DFT results

cubic indium monotelluride (Fm-3m) (under 1.5 GPa) was studied in SG4, where its N(E) within ~0.2 eV of EF equals 0.424 states/eV per atom and its avg. Fermi velocity vF equals 10.95 10⁵ m/s.
Cu3Ag (I4/mmm) was studied in HISS, where its theoretical electronic band gap equals 0.0 eV.
Within HSE06+D3(BJ), C6H6 (Pbca) (+0.75% biaxial strain in the (010) plane) is found to have a theoretical smallest valence-to-conduction band gap at the same k-point of 5.519 eV, a mh* (harmonic average over directions) of 2.360 m0, an elastic strain energy of 0.045 meV per atom and a mean in-plane stress (negative in compression) of 0.045 GPa. Experimentally, unstrained C6H6 (Pbca) has a band gap of 8.0 eV (upper end of the quoted range of measured gaps).
Within HSE12s, tetragonal Ti12Cu3Ni (I4/mmm) is found to have a N(E) within ~0.4 eV of EF of 0.773 states/eV per atom.
Within HSE12s, CS2 (P42/mnm) (remark: doubtful) is found to have an electron effective mass m* of 1.06 m0.
monoclinic SnGe5S3Te3 (Cm) was studied in hybrid DFT (HSE06), where its theoretical electronic band gap equals 0.3 eV.
tetragonal Ti2FeIr2CoAl2 (P-4m2) was studied in hybrid DFT (HSE06), where its formation energy from the elements equals -0.9 eV/atom.
tetragonal MgHfPtZn (P4_2/mmc) (+3.6% isotropic strain within the (001) plane) was studied in HSEsol+SOC, where its N(E) within ~0.2 eV of EF equals 0.347 states/eV per atom and its mean in-plane stress (negative in compression) equals 7.713 GPa.
Within DFT (r2SCAN), Ca2FeO3Cl (P4/nmm) (+1% biaxial strain in the (001) plane) is found to have a cell parameter a of 3.874 Å, a c of 13.55 Å, a crystallographic density Dx of 3.583 g/cm3, a mean nearest-neighbour distance of 2.185 Å, a minimum distance from O to its nearest neighbors of 1.877 Å and a longest O bond length in the first coordination shell of 1.963 Å. As measured, unstrained Ca2FeO3Cl (P4/nmm) has a = 3.848, c = 13.65 Å (diffraction).
Within rev-vdW-DF2, HfCl4 (P2/c) (+2% biaxial strain in the (001) plane) is found to have a theoretical smallest valence-to-conduction band gap at the same k-point of 3.929 eV.
tetragonal dicobalt arsenide (I4/mmm) was studied in DFT (r2SCAN), where its average volume per atom equals 13 A^3/atom. Measurements on Co2As (P-62m) find a volume of 12.40 Å³/atom (diffraction).
Within HSE06+D3, triclinic C12H10Cl2ZnN2O4 (P-1) (under uniaxial strain of -1.5% in the [100] direction) is found to have an average volume per atom of 10 A^3/atom.
Within DFT (r2SCAN), rhombohedral KSmSe2 (R-3m) is found to have a magnetic moment per atom of 1.2 μB/atom.
Within HISS, Na2NiPbO4 (P2/m) is found to have a largest atomic spin magnetic moment of 1.772 μ_B.
cubic VMo3 (Fm-3m) (under 5 GPa) was studied in DFT (r2SCAN), where its cell parameter a equals 6.183 Å, its crystallographic density Dx equals 9.519 g/cm3, its mean nearest-neighbour distance equals 2.677 Å, its minimum distance from Mo to its nearest neighbors equals 2.677 Å, its longest Mo bond length in the first coordination shell equals 2.677 Å and its volumetric change equals -1.858 %.
trigonal Mo3CoNi2Si3 (P3m1) was studied in MACE-MPA-0 (machine-learned potential) (remark: without LO-TO splitting), where its maximum zone-center phonon frequency (no LO-TO splitting) equals 306 cm^-1.
Within PET-MAD-S 1.6 (machine-learned potential), trigonal Ag2SnP2 (P-3m1) is found to have a polycrystalline shear modulus in the Voigt-Reuss-Hill approximation of 18.28 GPa, a VRH-averaged elastic modulus E of 50.87 GPa, a second-order elastic constant C11 of 88.31 GPa, a second-order elastic constant C12 of 77.43 GPa, a second-order elastic constant C13 of 66.85 GPa and a second-order elastic constant C33 of 104.7 GPa.
monoclinic WMo2S2Se4 (Cm) was studied in r2SCAN+D3(BJ), where its average volume per atom equals 20 A^3/atom.
tetragonal Ti2Ag (I4/mmm) (under uniaxial strain of +1.5% in the [100] direction) was studied in MN12-L, where its theoretical electronic band gap equals 0.0 eV.
Within DFT-PBEsol, monoclinic ordered In0.625Ga0.375Te (Pm) is found to have a minimum distance from Te to its nearest neighbors of 2.702 Å and a longest Te bond length in the first coordination shell of 3.409 Å.
SrFeAl2 (P21/m) was studied in hybrid DFT (HSE06), where its N(E) within ~0.4 eV of EF equals 0.474 states/eV per atom and its largest atomic spin magnetic moment equals 2.959 μ_B.
Cd3BeS2Te2 (Pmm2) was studied in hybrid DFT (HSE06), where its theoretical smallest valence-to-conduction band gap at the same k-point equals 1.568 eV.
Within optB88-vdW, 4H-germanium (remark: doubtful: differences from other cells or methods may come from unequal k-meshes, smearings or other settings) is found to have a softest optical mode frequency at q = 0 (negative if unstable) of 45.60 cm^-1.
chalcopyrite copper indium sulfide (I-42d) (under 1.5 GPa) was studied in hybrid DFT (HSE06), where its average volume per atom equals 21 A^3/atom. In the lab, CuInS2 (I-42d) at ambient pressure shows a volume of 21.04 Å³/atom (diffraction).
tetragonal UPd5Al2 (I4/mmm) (under biaxial strain of +2.25% in the (110) plane, other dimensions fixed) was studied in DFT-PBEsol, where its magnetic moment per atom equals 0.3 μB/atom.
monoclinic C4H9NO4Se (Pc) (+1.6% isotropic strain within the (001) plane) was studied in rVV10, where its mh* (harmonic average over directions) equals 2.417 m0, its elastic strain energy equals 0.349 meV per atom and its mean in-plane stress (negative in compression) equals 0.379 GPa.
triclinic C10H8Cl2CuI2N2 (P-1) (under uniaxial strain of +1% in the [100] direction) was studied in r2SCAN-L, where its largest atomic spin magnetic moment equals 0.539 μ_B.
Ba3Bi2S7 (I4/mmm) was studied in MACE-MPA-0 (machine-learned potential), where its softest optical mode frequency at q = 0 (negative if unstable) equals -62.85 cm^-1.
orthorhombic Sc4O (Cmce) was studied in DFT-PBEsol, where its average volume per atom equals 19 A^3/atom.
Within PET-OMat-S (machine-learned potential), orthorhombic HfZrLiCuSn4 (Pmm2) is found to have an average volume per atom of 20 A^3/atom.
Within DFT (LDA), orthorhombic sodium selenide (Cmcm) (same cell size and shape as Ag2Se) is found to have a theoretical smallest valence-to-conduction band gap at the same k-point of 1.499 eV.
Within BLYP+D3, monoclinic ordered In0.75Al0.25Sb (Cm) is found to have an average volume per atom of 35 A^3/atom.